Simulation summary

MnGa3 in Fmmm; BLYP; magnetic moment per atom 0.70 μB/atom
Li2GeF6 in P42/mnm; GGA-PBEsol; average volume per atom 10.3 Å³ per atom [experiment: Li2GeF6 (P321): volume = 10.48 Å³/atom (diffraction)]
BaSr2Zn, thin (110)-oriented layer, about 8 Å thick (on the ordered crystal's own axes), with K for the outermost Ba; HSE12s+SOC; theoretical band-gap energy 0.00 eV
tetragonal Br5Cs2MoO in I4mm, tetragonal, N_O, 1 in 4; r²SCAN; net spin magnetisation per cell 3 μB; largest single-site spin moment (m_max) 0.474 μB
PtPd3Au2 in P4/mmm, neutral Pt-on-Au antisite, 24-atom cell; r²SCAN; average outward displacement of the defect's nearest neighbors -0.017 Å; maximum host-atom displacement 0.029 Å
tetragonal CaNi8 in I4/mmm, tetragonal; r²SCAN; density of states within about 0.4 eV of the Fermi energy 1.100 states/eV per atom; spin polarization ratio near the Fermi energy -73.47 %; largest single-site spin moment (m_max) 0.699 μB
monoclinic BiInSb2Te6 in Pm, monoclinic, 2D sheet, 2 layers; HSE06+D3(BJ); theoretical band-gap energy 0.46 eV
monoclinic BiP6Sb7Se2 in Cm, monoclinic; GGA-PBEsol; E_form 0.03 eV per atom
tetragonal AgGa6Sr in P4/mmm, tetragonal; HSE; E_form -0.27 eV per atom
tetragonal PbTe3 in P4/nmm, tetragonal, Al_Pb, 1 in 8; HSE; density of states within about 0.4 eV of the Fermi energy 0.375 states/eV per atom
tetragonal Cs3RbTe2 in P-4m2, tetragonal, V_Cs× (site 2 of 3), 24-atom cell; AM05; theoretical largest energy gap near the Fermi level 1.951 eV; theoretical energy of the lowest unoccupied state relative to the highest occupied state 0.000 eV
Ba3Sr3ZrO8 in C2/m; rSCAN (remark: doubtful: it includes the strain energy of another functional's geometry); E_form -3.09 eV per atom
tetragonal Ga2SnTe in I-42d, tetragonal, (110) face, 6.5 Å film; r²SCAN; CBM depth below vacuum 4.55 eV
tetragonal Ag2CaZn2 in I4/mmm, tetragonal, V_Zn×, 25-atom cell, from the pure elements; PET-OMAD-S (machine-learned potential); ΔEf 0.87 eV
BaTeSe in Imm2; r²SCAN; theoretical band-gap energy 0.00 eV
Cr2Mn, (0001) film, about 12 Å thick ({111} on the underlying cubic axes); DFT-LDA; E_vac − EF 4.29 eV
trigonal CdMg3S8Zn4 in P3m1, trigonal, Ag_Mg (site 1 of 3), 1 in 9; DD-r2SCANH (remark: doubtful); net spin magnetisation per cell 0.000 μB; largest single-site spin moment (m_max) 0.028 μB
D019 Co3W, Al_W, 1 in 6; PBEsol+DMFT; largest persistent d-electron local moment in the paramagnet 0.231 μB; largest instantaneous d-shell magnetic moment 1.456 μB
orthorhombic As2Ga3Sb in Cmc21, orthorhombic, (110) face, 12.1 Å film; r²SCAN; specific surface energy 0.53 J/m^2
LiNbO3-type zinc metastannate in R3c, rhombohedral, Cd_Sn, 1 in 8; GGA-PBEsol; net spin magnetisation per cell 1.999 μB; largest single-site spin moment (m_max) 0.168 μB
hexagonal AgSiSr in P63/mmc, hexagonal, As_Si, 1 in 8; MS-PBEl; density of states within about 0.4 eV of the Fermi energy 0.618 states/eV per atom
rhombohedral HgO3Pb in R-3, rhombohedral, (11-20) face, 11.6 Å film; GGA-PBEsol; CBM depth below vacuum 6.47 eV
BaCa in P4/nmm, (100) surface, 9.3 Å film; GGA-PBEsol; density of states within about 0.2 eV of the Fermi energy 1.517 states/eV per atom
orthorhombic Au6Cu5Ni in Immm, orthorhombic, (001) face, 11.9 Å film; GGA-PBEsol; specific surface energy 1.44 J/m^2
LiRuF6 in P312, neutral Xe interstitial, 24-atom cell; M11; theoretical energy of the lowest unoccupied state relative to the highest occupied state 7.678 eV; net spin magnetisation per cell 7 μB; largest single-site spin moment (m_max) 2.512 μB
monoclinic Co2GaY2 in C2/c, monoclinic; DFT-LDA; magnetic moment per atom 0.00 μB/atom
tetragonal Au6CrIn in P4/mmm, tetragonal, Au_In×, 32-atom cell; AM05 (remark: not the ground state); density of states within about 0.4 eV of the Fermi energy 0.417 states/eV per atom; spin polarization ratio near the Fermi energy 3.66 %; net spin magnetisation per cell 16.48 μB; largest single-site spin moment (m_max) 3.695 μB
rhombohedral GaHf2N in R-3m, rhombohedral; GGA-PBEsol; c13 117.2 GPa; c33 259.1 GPa; c44 96.45 GPa; polycrystalline Poisson's ratio ν (Hill average) 0.267; polycrystalline longitudinal sound velocity 4.897 km s⁻¹; transverse wave speed cT in a polycrystalline solid 2.762 km s⁻¹
tetragonal CdK2S4Sn in I-42m, tetragonal; GGA-PBEsol (remark: without LO-TO splitting); highest Γ-point phonon frequency 346 cm⁻¹
LaYGa2 in P4/mmm, (110) surface, 5.1 Å film; GGA-PBEsol; density of states within about 0.2 eV of the Fermi energy 0.822 states/eV per atom
Mg2CdZn2S5 in I-4m2, As substituting for S (next to 2 Cd and 2 Mg), 1 in 25; r²SCAN; net spin magnetisation per cell 1 μB; largest single-site spin moment (m_max) 0.374 μB
monoclinic Mo4Nb2TaW4 in C2/m, monoclinic; r2SCAN+rVV10 (remark: doubtful: it includes the strain energy of another functional's geometry); E_form -0.09 eV per atom